yttrium orthovanadate (I41/amd, No. 141), -3% (001) biaxial strain by r²SCAN => total (electronic + ionic) dielectric constant 11.3 [measured: unstrained YVO4 (I41/amd): static permittivity = 9.9 (polycrystal, microwave dielectric measurement)]
ordered Mg0.4Cd0.6S0.8Se0.2 (Imm2, No. 44), -0.75% (001) biaxial strain by r²SCAN => total (electronic + ionic) dielectric constant 7.9